Computed values

Ge2SiN4 (Cc), -3% uniaxial strain along [010]; HSE; calculated Eg 4.28 eV
rhombohedral TiHfCSi (R3m, #160), at 6 GPa; GGA-PBE; calculated Eg 0.00 eV
monoclinic LaGdCu₂O₄ (C2/m, #12); GGA-PBE; calculated Eg 2.24 eV
gray selenium, -1.5% uniaxial strain along [11-20]; HSE06@PBE; calculated Eg 1.47 eV; vs experiment: unstrained Se (grey (trigonal), P3121): band gap = 1.8 eV
wurtzite GaP (P63mc); GW (G0W0@PBE); calculated Eg 2.14 eV; vs experiment: GaP (P63mc): band gap = 2.19 eV (nanostructure, film, 10 K, photoluminescence excitation)
zinc-blende ZnS (F4̄3m, #216); GW (G0W0@PBE); calculated Eg 3.39 eV; vs experiment: band gap = 3.6 eV (sphalerite)
tetragonal Zr₂Nb₃C₂N₃ (I4mm, #107); RPBE; calculated Eg 0.00 eV
cubic CaMgFeH₆ (F4̄3m, #216), +1.5% biaxial strain in the (110) plane; HSEsol; calculated Eg 3.87 eV
elpasolite Cs₂NaInF₆; PBE0@PBE; calculated Eg 8.29 eV
SnGeHf2O8 (Cmm2); PBE0; calculated Eg 4.74 eV
cubic calcium tin oxide; PBE0; calculated Eg 4.21 eV; vs experiment: CaSnO3 (orthorhombic perovskite, Pnma): band gap = 4.4 eV
hexagonal Ca₅ZnO₆ (P6̄m2, #187), +1.5% biaxial strain in the (0001) plane; HSE06@PBE; calculated Eg 3.70 eV
rhombohedral zinc silicon nitride (ZnSiN₂) (R3m, #160); DFT-LDA; calculated Eg 0.81 eV
orthorhombic manganese selenate (MnSeO₄) (Cmcm, #63); GGA-PBEsol (remark: not the ground state; doubtful); calculated Eg 0.15 eV
rhombohedral ordered AlP₀.₅As₀.₅ (R3m, #160); GGA-PBE; calculated Eg 1.38 eV
GeSi2O6 (C222), at 9 GPa; PBE0; calculated Eg 7.31 eV
cubic lead(II) sulfide (PbS) (Fm3̄m, #225), on the lattice of PbSe; GW (G0W0@LDA); calculated Eg 1.30 eV; vs experiment: unstrained PbS (galena, Fm-3m): band gap = 0.4 eV
orthorhombic ordered W₀.₅Mo₀.₅Se₂ (Pmma, #51), -2% biaxial strain in the (100) plane; HSE06@PBE; calculated Eg 1.25 eV; vs experiment: W0.5Mo0.5Se2 (monolayer, P63/mmc): optical gap = 1.57 eV (monolayer, 300 K, photoluminescence)
rhombohedral germanium monotelluride; GGA-PBEsol; calculated Eg 0.40 eV; vs experiment: optical gap = 0.5 eV
cubic ordered Ge₂.₅Sn₀.₅N₄ (F4̄3m, #216); HSE06@PBE; calculated Eg 2.49 eV
monoclinic ordered Sn₀.₅Ge₀.₅S (Cc, #9); HSE; calculated Eg 1.55 eV
orthorhombic GeZrO₄ (Cmmm, #65), -1% uniaxial strain along [010]; GGA-PBE; calculated Eg 1.44 eV
CoPtIr2Si4 (Pm); GGA-PBEsol; calculated Eg 0.00 eV
trigonal SnGe₂Te₃ (P3̄m1, #164); GGA-PBE; calculated Eg 0.29 eV